Calculated properties

Sc5FeS6 in P-31m; r2SCAN (remark: not the ground state); cell volume per atom: 17.6 A^3/atom
TaP in Pnma; PBEsol; lowest zone-centre optic mode frequency (negative when imaginary): 108.0 cm⁻¹
Ba$_2$SrMn$_2$O$_8$ in R$\bar{3}$m, biaxially strained by +1.5% in the (0001) plane; MACE-MPA-0 (machine-learned potential); strain-induced change in total energy: 2.402 meV per atom; average in-plane normal stress (+ tensile, − compressive): 1.635 GPa
Hg$_3$ZnTe$_4$ in Amm2, P = 2 GPa; MACE-MPA-0+D3(BJ) (machine-learned potential) (remark: without LO-TO splitting); highest Γ-point phonon frequency: 174 cm⁻¹
Ba$_2$LaBiO$_6$ in C2/m; DD-RSH-CAM; computed minimum direct band gap: 4.943 eV; vs measured: band gap = 1.6 eV (optical absorption)
M'-type LuTaO$_4$, biaxially strained by -2.4% in the (100) plane; r2SCAN; lowest zone-centre optic mode frequency (negative when imaginary): 109.1 cm⁻¹; ε$_∞$ (isotropic average): 4.479; long-wavelength index of refraction (isotropic average): 2.116; vs measured: unstrained LuTaO4 (M'-type fergusonite, P2/a, P2/c): electronic permittivity = 4.18 (ceramic, 300 K, infrared reflectivity fit)
La$_4$CdNiO$_4$ in Cmmm; HSE06; density of states within about 0.4 eV of the Fermi energy: 0.307 states/eV per atom; modulus of rigidity (Hill average): 16.35 GPa; Young's modulus (Voigt–Reuss–Hill average): 44.92 GPa; highest Γ-point phonon frequency of the simulation cell: 513.5 cm⁻¹; Poisson's ratio ν$_H$ in the Hill approximation: 0.374; longitudinal acoustic velocity (polycrystalline average): 3.679 km s⁻¹
MgPd$_5$ in Cmmm, biaxially strained by -1.2% in the (001) plane; HISS; cell volume per atom: 15.0 A^3/atom